First-principles data

compound & space group & system & theory & remark & result & measured \\
\hline
Hf8Hg3B4Bi5 & P-6m2 & - & r2SCAN+rVV10 & - & average volume per atom 21.3 Å^3/atom & - \\
Ba$_{2}$O$_{6}$SrTe & I4/m & - & HSE06 hybrid DFT & - & computed minimum direct band gap 5.49 eV & - \\
triclinic O$_{3}$W & P-1 & - & r2SCAN+rVV10 & - & net magnetization 0.00 μB per atom & - \\
Al$_{20}$Cu$_{4}$S$_{31}$Te & R3m & - & r2SCAN+rVV10 & - & net magnetization 0.00 μB per atom & - \\
Cd$_{2}$Li$_{3}$O$_{6}$Sb & Fddd & - & r2SCAN meta-GGA & - & theoretical density 5.89 g/cm3; energy relative to competing phases 28 meV/atom; atomisation energy per atom 3.94 eV atom⁻¹ & - \\
AlLuS$_{2}$Se & R3m & - & r2SCAN meta-GGA & - & net magnetization 0.00 μB per atom & - \\
Ag$_{2}$S$_{4}$SiSr & I222 & - & r2SCAN+rVV10 & - & computed band gap E$_{g}$ 1.11 eV & Ag2S4SiSr (tetragonal Ag2BaGeS4 type, I-42m): band gap 2.08 eV (powder, diffuse reflectance) \\
Ni$_{2}$Ta$_{3}$Ti & Fmm2 & - & r2SCAN meta-GGA & - & average volume per atom 15.2 Å^3/atom & - \\
HfRh & Pm-3m & - & r2SCAN meta-GGA & - & signed spin polarisation of the current (majority +, minority −) 0.00 %; ħω_p (minimum over directions) 7.14 eV; maximum plasma frequency over all directions 7.14 eV; ρλ 6.2 10⁻¹⁶ Ω m²; resistivity–mean free path product along the most favorable axis 6.2 10⁻¹⁶ Ω m²; resistivity times electron mean free path along the axis where the product is largest 6.2 10⁻¹⁶ Ω m² & - \\
CoO$_{4}$V & C2/m & - & r2SCAN+U & - & modulus of rigidity 91 GPa; Young's modulus 236 GPa & - \\
KNaRh2Sn5 & I4/mcm & - & r2SCAN meta-GGA & - & theoretical density 6.17 g/cm3; energy relative to competing phases 90 meV/atom; atomisation energy per atom 3.55 eV atom⁻¹; total density of states (TDOS) at E$_{F}$ 0.28 per eV per atom & - \\
CoGeTa & Pnma & - & r2SCAN meta-GGA & - & theoretical density 12.56 g/cm3; energy relative to competing phases 111 meV/atom; atomisation energy per atom 5.88 eV atom⁻¹; total density of states (TDOS) at E$_{F}$ 0.22 per eV per atom & - \\
CdO$_{6}$Sb$_{2}$ & P321 & - & r2SCAN for the defects, against the other code's G0W0 band edges & - & Fermi-level limit for hole doping measured upward from the one-shot GW valence band top 2.22 eV; n-type doping limit below the G0W0 CBM -1.45 eV & - \\
HfInO$_{56}$Sc$_{15}$Si$_{15}$ & C2 & - & r2SCAN meta-GGA & - & average volume per atom 9.3 Å^3/atom & - \\
Nb$_{4}$S$_{8}$Zn & F-43m & - & r2SCAN meta-GGA & - & modulus of rigidity 45 GPa; Young's modulus 115 GPa & - \\
MgCN2 & I-42d & (100) surface & r2SCAN+rVV10 & may be polar & surface energy σ 3.49 J/m² & - \\